DFT results

* SnGeSe2 [Pmc21], -2% uniaxial strain along [100]: HSE06@PBE calculated minimum direct energy gap 1.399 eV
* VZn3 [Pm-3m]: SevenNet-0 (machine-learned potential) (remark: without LO-TO splitting) highest optical phonon frequency at Γ 215 cm⁻¹
* SnPbTe2 [P4/mmm], -0.75% uniaxial deformation along [100]: GGA-PBEsol softest optical mode frequency at q = 0 (negative if unstable) 18.04 cm⁻¹
* Mn11HgO16 [C2]: PBE+U a 9.745 Å, unit-cell edge length b 8.276 Å, cell parameter along the c axis 8.387 Å, β (conventional cell) 90.00 °
* Sn3STe2 [P-3m1], P-3m1 configuration, 17% heteroatomic pairs: GGA-PBE cell volume per atom 30.0 Å3/atom
* ordered Sb2Se1.5Te1.5 [C2]: PET-OMAD-S (machine-learned potential) softest optical mode frequency at q = 0 (negative if unstable) 30.77 cm⁻¹
* ordered MoSSe0.5Te0.5 [P3m1]: PBE+D3(BJ) cell volume per atom 19.4 Å3/atom
* GeBiSb3Te7 [P3m1], -2.4% uniaxial strain along [1-100], other dimensions held: rev-vdW-DF2 mean nearest-neighbor separation 3.008 Å, shortest bond length from Sb to its first coordination sphere 2.994 Å, maximum first-shell Sb–neighbour separation r_max 3.184 Å
* Al3B2P2As3 [R3m], -3% biaxial strain in the (11-20) plane: GGA-PBE calculated minimum direct energy gap 0.478 eV
* SrLaCuO4 [I4mm], -1.5% biaxial strain in the (001) plane: r²SCAN out-of-plane strain normal to (001) 1.643 %
* SnZrSrBaO6 [F-43m], (001) in-plane biaxial strain of -2%: LDA E_strain 13.84 meV atom⁻¹, mean in-plane stress (negative in compression) -8.322 GPa
* Cs2SBr3I3 [R3m]: SevenNet-l3i5 (machine-learned potential) bulk modulus B0 9 GPa
* WHfO5 [Pmn2_1], (100) in-plane biaxial strain of +2%: r²SCAN maximum first-shell Hf–neighbour separation r_max 2.127 Å, out-of-plane strain normal to (100) -1.240 %
* Al3Mg [Cmmm], (001) in-plane biaxial strain of +3%: MACE-MPA-0 (machine-learned potential) E_strain 10.71 meV atom⁻¹, mean in-plane stress (negative in compression) 3.045 GPa
* zinc-blende InSb [F-43m]: PET-OMAD-S (machine-learned potential) cell volume per atom 34.6 Å3/atom; vs experimental value: volume 34.12 Å³/atom (diffraction)
* Co8Mn3Er3B4 [P6/mmm]: GGA-PBE formation energy -0.31 eV per atom